Simulation summary

PBEsol gives Ca2In3As3 (P4mm) a lattice constant a of 4.425 Å, a lattice constant c of 9.427 Å, a density of 5.841 g/cm³, a mean distance to the nearest neighbour of 2.968 Å, a shortest distance from Ca to its first shell of neighbours of 3.007 Å and a longest distance from Ca to its first shell of neighbours of 3.589 Å.
PW91 predicts that a sheet of CrCl3 has a largest spin moment on one atom of 2.725 μB.
PBE predicts that GaIn2BAs4 (Cm) (at 4 GPa) has a lattice constant a of 14.89 Å, a lattice constant b of 3.944 Å, a lattice constant c of 6.844 Å, a density of 5.632 g/cm³, a mean distance to the nearest neighbour of 2.310 Å and a mean distance from the As site to its first shell of neighbours of 2.398 Å.
LAK predicts that Ba2CeCu3O7 (Pmmm) has a density of states within about 0.4 eV of the Fermi level of 0.270 states/eV per atom.
GFN1-xTB (tight binding) predicts that TiMo3S4Se4 (Pmm2) (remark: doubtful: the cell isn't fully relaxed) has a volume of 18 Å³ per atom.
MACE-MPA-0 (machine-learned potential) gives In10GaSn (C2) (+1.2% biaxial strain in the (001) plane) a volume of 27 Å³ per atom.
PBEsol predicts that a sheet of VOCl (+1% biaxial strain in its plane) has a work function of 5.3 eV.
optB88-vdW predicts that In5AlAs4N2 (Pmm2) has a formation energy of -0.2 eV per atom.
When Ag (Fm-3m) is measured, the shear modulus is 29 GPa (fcc), the Young's modulus is 82.7 GPa (293 K, isotropic aggregate), the C11 is 124 GPa (single crystal, 300 K) and the C12 is 92 GPa (fcc). PBE predicts that Ag (Fm-3m) has a density of states within about 0.2 eV of the Fermi level of 0.275 states/eV per atom, a mean Fermi velocity of 13.93 10⁵ m/s, a shear modulus (Hill average) of 27.26 GPa, a Young's modulus (Hill average) of 74.39 GPa, an elastic constant C11 of 111.0 GPa and an elastic constant C12 of 81.73 GPa.
PBE gives FeCo2Ni (C2/m) (-1.5% uniaxial strain along [010]) a lattice constant a of 8.307 Å, a lattice constant b of 2.458 Å, a lattice constant c of 4.410 Å, a density of 8.677 g/cm³, a mean distance to the nearest neighbour of 2.458 Å and a shortest distance from Ni to its first shell of neighbours of 2.458 Å.
PBEsol gives SiGe (P3m1) (+1% biaxial strain in the (10-10) plane) a calculated smallest direct gap of 0.656 eV.
r2SCAN gives HfMoN2 (P-6m2) (remark: doubtful: it includes the strain energy of another functional's geometry) a formation energy of -1.1 eV per atom.